crystal	symmetry	system	method	remark	total magnetic moment per atom [μB per atom]	measured
MnNi2(110) slab	I4/mmm, no. 139	7.5 Å thick film	PBE	-	1.62	-
O4TiV	P-421m, no. 113	-	PBEsol	-	0.17	-
vanadium monoselenide (VSe)	P63/mmc, no. 194	(11-20) face, 3.6 Å thick film	PBE	not the ground state	1.31	-
TiS	-	(11-20) film, about 11 Å thick, with Se for the outermost S	PW91	-	0.23	-
hexagonal Fe3Ge(0001) slab	-	4.2 Å thick film	PBEsol	-	1.70	-
Co4PdPtNi8	P2/m	-	PBE	-	0.90	-
CoFe2Ni(110) slab	Pmmm, no. 47	4.0 Å thick film	PBEsol	-	1.95	-
LaMn2Si2	I4/mmm, no. 139	-	r2SCAN	-	0.82	net moment = 0.688 μB/atom (give or take 0.08, the ferromagnetic component of a canted order, at 3 K, by neutron diffraction, on a powder)
As2CoEuMn	I-4m2, no. 119	-	r2SCAN	-	2.18	-
Cl4MnZn	C2/m, no. 12	-	rVV10	-	0.83	-
Ba2MnO3	C2/c, no. 15	-	PBE	not the ground state	0.83	-
CoPt2Rh(010) slab	C2/m, no. 12	8.1 Å thick film	PBEsol	-	0.76	-
perovskite potassium nickel trifluoride	Pm-3m, no. 221	-	LDA	-	0.40	-
CrN3Ti2(010) slab	Immm, no. 71	6.3 Å thick film	PW91	-	0.39	-
Cs2NaCoF6	R-3m	-	r2SCAN	-	0.40	-
BaCd2Sb2	-	thin film exposing the (10-11) face, ~7 Å thick, indexed on the ordered crystal's axes, outermost Ba replaced by Eu	PBEsol	-	1.40	-
Br3ClFeMg	-	2D form	HSE06	-	0.67	-
hcp nickel	P63/mmc, no. 194	-	LDA	doubtful	0.57	Ni (fcc, Fm-3m): saturation moment per atom = 0.61 μB (0 K)
CoGeRuSi(100) slab	P21, no. 4	9.3 Å thick film	r2SCAN	-	0.16	-
LiNbO3-type manganese metastannate	-	-	LDA+U	not the ground state	1.00	-
CrMo2N6Ti3	P-6, no. 174	-	PBEsol	-	0.04	-
FeNi	-	thin film exposing the (001) face, ≈9-Å-thick layer, film plane {110} in the underlying cubic frame	LDA	-	1.67	-
Zr3VN4	Cmmm	-	HSE06	-	0.23	-
Fe3MnNiPt(110) slab	P4mm, no. 99	3.6 Å thick film	LDA	-	2.25	-
NiAg	P-6m2	-	PBEsol	doubtful	0.13	-
CoCuNi(010) slab	Imm2, no. 44	5.3 Å thick film	PBE	-	0.81	-
inverse Heusler Mn2RuSi	F-43m, no. 216	-	LDA	doubtful	0.50	-
CoTi	Pm-3m, no. 221	-	PBE	doubtful	0.41	-
BeCo2Fe	Fm-3m, no. 225	-	r2SCAN	-	1.23	-
CuSiO3	Cm	-	PBEsol	-	0.14	-
GdIn2O6Y	Cm, no. 8	-	PBEsol	-	0.70	-
MnZn	Pm-3m	-	LDA (VWN)	-	1.37	-